CaGeF6 (R-3): calculated and measured properties

Lattice constant c. Calculations give 14.04 Å with DFT-PBEsol and 14.17 Å with DFT-r2SCAN. Measurements give 13.983 Å (powder X-ray diffraction) and 13.98 Å (LiSbF6 type).

Lattice constant a. Calculations give 5.477 Å with DFT-PBEsol. Measurements give 5.41 Å (powder X-ray diffraction).